## K<sub>4</sub>NaCl<sub>5</sub> (space group C2/m), +2% biaxial strain in the (001) plane, other dimensions held
DFT (PBE) results
average nearest-neighbour interatomic distance: 3.073 Å
minimum first-shell distance around K: 3.121 Å
maximum distance from K to its first-shell neighbors: 3.256 Å

## HgZnTe2 (space group P63mc)
AM05 results
formation energy per atom: -0.21 eV atom⁻¹

## Ni<sub>2</sub>OSBr<sub>2</sub> (space group Pmm2), at 4.5 GPa
r2SCAN+rVV10 results
computed E<sub>g</sub>: 0.00 eV

## cubic PbTiO3 (space group Pm-3m), started as Pmmm
PBE0 results
computed smallest direct gap: 3.442 eV

## BaCaMg4Bi4 (space group P2/m)
PET-OMat-S (machine-learned potential) results
incompressibility: 32 GPa

## Bi<sub>2</sub>Te<sub>3</sub> (bismuth telluride), two-dimensional crystal, +0.5% biaxial strain in its plane
DFT (PBEsol) results
E(ε) − E(0): 0.339 meV atom⁻¹
mean normal membrane stress (tension positive): 0.351 N/m

## SnSi<sub>5</sub>Ge<sub>6</sub> (space group P3m1)
HSEsol results
remark: doubtful: the step to a band edge, which was taken from another method's bands, may not hold here
computed smallest direct gap: 0.432 eV

## CdZnAl<sub>4</sub>O<sub>8</sub> (space group F-43m), +4.5% uniaxial strain along [110], other dimensions held
DFT (PBE) results
E(ε) − E(0): 18.09 meV atom⁻¹
uniaxial stress (tension positive): 12.40 GPa

## Pt<sub>2</sub>Pd<sub>2</sub>GeSi<sub>3</sub> (space group Pm), -2.25% uniaxial strain along [010]
WC results
density of states within about 0.2 eV of the Fermi energy: 0.287 states/eV per atom

## Sc<sub>3</sub>InAl<sub>2</sub>N<sub>6</sub> (space group P3m1), at 8 GPa
DFT (PBEsol) results
mean atomic volume: 10.1 Å3/atom

## Pt3In3BC (space group Amm2)
MACE-MPA-0 (machine-learned potential) results
mean atomic volume: 22.2 Å3/atom

## Fe<sub>2</sub>Pt<sub>3</sub>Ni<sub>3</sub> (space group Pmm2)
DFT (PBE) results
mean atomic volume: 13.2 Å3/atom

## ZrSnTe<sub>4</sub>, two-dimensional crystal, +1.6% biaxial strain in its plane
DFT (PBE) results
E(ε) − E(0): 4.109 meV atom⁻¹
mean normal membrane stress (tension positive): 0.797 N/m

## NaLiSe (space group F-43m)
DFT (LDA) results
mean atomic volume: 21.0 Å3/atom

## CaH<sub>2</sub> (calcium hydride) (space group P4<sub>2</sub>/mnm)
PW91 results
remark: doubtful: it includes the strain energy of another functional's geometry
formation energy per atom: -0.48 eV atom⁻¹
experiment: CaH2 (Pnma): formation enthalpy -186.2 kJ/mol (298 K)

## epsilon-iron monosilicide, +1.6% uniaxial strain along [001]
DFT (PBE) results
remark: without LO-TO splitting
highest Γ-point phonon frequency: 463 cm⁻¹
experiment: unstrained FeSi (cubic B20, P213): highest zone-centre phonon 436 cm⁻¹ (Raman scattering)

## GeSb<sub>2</sub>S<sub>4</sub>, two-dimensional crystal
DFT (LDA) results
remark: doubtful
valence band maximum below the vacuum level: 5.06 eV

## SnGe<sub>4</sub>Se<sub>5</sub> (space group R3m)
PET-OMat-S (machine-learned potential) results
G<sub>VRH</sub>: 19.92 GPa
modulus of elasticity (Hill average): 49.74 GPa
elastic constant C<sub>11</sub>: 76.70 GPa
elastic constant C<sub>12</sub>: 21.33 GPa
elastic constant C<sub>13</sub>: 23.52 GPa
elastic constant C<sub>33</sub>: 32.32 GPa

## VB3Si (space group P21/c)
DFT (PBE) results
unit-cell parameter a: 6.016 Å
unit-cell edge length b: 5.887 Å
c lattice constant: 5.936 Å
interaxial angle β in the conventional cell: 117.3 °

## Al<sub>5</sub>GaN<sub>6</sub> (space group P31m)
PBE+D3 results
remark: doubtful: it includes the strain energy of another functional's geometry
formation energy per atom: -1.26 eV atom⁻¹

## MoSSe (space group P-6m2)
PW91 results
computed smallest direct gap: 0.902 eV

## HfTi<sub>4</sub>Se<sub>10</sub> (space group P-3m1), +2.4% biaxial strain in the (0001) plane, other dimensions held
SCAN results
density of states within about 0.4 eV of the Fermi energy: 0.211 states/eV per atom

## Pb<sub>2</sub>GaSbO<sub>6</sub> (space group P4/mmm), +2% biaxial strain in the (100) plane
DFT (PBEsol) results
E(ε) − E(0): 9.022 meV atom⁻¹
mean in-plane stress (negative in compression): 5.540 GPa

## alpha-PbO2-type titanium dioxide, +0.5% uniaxial strain along [001]
DFT (r2SCAN) results
E(ε) − E(0): 0.228 meV atom⁻¹
uniaxial stress (tension positive): 1.429 GPa

## Pb<sub>2</sub>ZrTiO<sub>6</sub> (PZT 50/50) (space group P4/mmm), at 3 GPa
hybrid DFT (HSE06) results
computed E<sub>g</sub>: 2.83 eV

## SrCaO2 (space group P-6m2), +1% uniaxial strain along [1-100]
DFT (PBEsol) results
unit-cell parameter a: 3.435 Å
c lattice constant: 5.980 Å
crystallographic density D<sub>x</sub>: 4.372 g/cm³
average nearest-neighbour interatomic distance: 2.452 Å
minimum first-shell distance around Ca: 2.431 Å
maximum distance from Ca to its first-shell neighbors: 2.454 Å

## PbGe<sub>2</sub>Si<sub>5</sub> (space group R3m)
SevenNet-0 (machine-learned potential) results
formation energy per atom: 0.19 eV atom⁻¹

## SrCa<sub>2</sub>Cr<sub>2</sub>O<sub>7</sub> (space group Cmcm)
DFT (r2SCAN) results
total magnetic moment per atom: 0.00 μB/atom

## ZrO2 (space group P42/nmc), -0.5% biaxial strain in the (001) plane
DFT (r2SCAN) results
computed smallest direct gap: 4.808 eV
experiment: ZrO2 (tetragonal, P42/nmc): smallest direct gap 5.87 eV (film, nanostructure, 5 nm layers in Al2O3 nanolaminate, Al2O3 absorption subtracted, optical transmission and reflection)

## TaCoCuAl (space group P4mm)
PET-OMat-S (machine-learned potential) results
G<sub>VRH</sub>: 73.69 GPa
modulus of elasticity (Hill average): 192.6 GPa
elastic constant C<sub>11</sub>: 233.3 GPa
elastic constant C<sub>12</sub>: 120.3 GPa
elastic constant C<sub>13</sub>: 143.6 GPa
elastic constant C<sub>33</sub>: 215.9 GPa

## VSnSe<sub>4</sub>, two-dimensional crystal, -1% uniaxial strain in its plane, at right angles to a shortest lattice vector
DFT (PBEsol) results
electron work function: 5.39 eV

## In<sub>4</sub>GaP<sub>2</sub>As<sub>3</sub> (space group Imm2), +3% biaxial strain in the (100) plane
DFT (PBE) results
E(ε) − E(0): 16.38 meV atom⁻¹
mean in-plane stress (negative in compression): 3.138 GPa